Formula	Symmetry	System	experiment	Method	Mean atomic volume [Å3/atom]
Ge$_2$S$_2$SeTe	#156	-	-	PBE+D3(BJ)	22
Ca2SnZrO6	Fm-3m	at 10 GPa	-	PBEsol	13
CSi$_5$	#44	-	-	PBEsol	16
kyanite (Al2SiO5)	P-1	+2% uniaxial strain along [001]	unstrained Al2SiO5 (P-1): volume = 9.17 Å³/atom (diffraction)	rigid-ion Morse (force field)	9
InGaAlP3	P3m1	-3% biaxial strain in the (0001) plane	-	PBE	22
spinel cobalt orthosilicate	-	uniaxial strain ε = -1% along [001]	unstrained Co2SiO4 (Pnma): volume = 10.62 Å³/atom (diffraction)	MACE-MPA-0 (machine-learned potential)	10
ordered In$_{0.5}$Ga$_{0.5}$S	#187	pressurized to 1.5 GPa	-	LDA	22
Mo₃ReS₈	Pmm2	ε_biax = -1% in the (010) plane	-	rev-vdW-DF2	17
rhombohedral perovskite potassium niobate	-	pressurized to 6 GPa	KNbO3 (P4mm) at ambient pressure: volume = 12.98 Å³/atom (diffraction)	SevenNet-0 (machine-learned potential)	13
TiVO4	I-4m2	at 4 GPa	-	PBE	11
AlBAs$_2$	#24	uniaxial strain ε = -2% along [001]	-	r2SCAN	18
silver iodide	#216	-	volume = 34.31 Å³/atom (diffraction)	PET-OMat-S (machine-learned potential)	36
Hf$_2$NbMo$_2$C$_5$	#139	-	-	PET-MAD-S 1.6 (machine-learned potential)	11
Hf$_6$C$_5$N	#12	-	-	r2SCAN	12
barium carbide	#15	-	-	WC	23
ordered AlP$_{0.5}$As$_{0.5}$	#115	-	-	PBEsol	22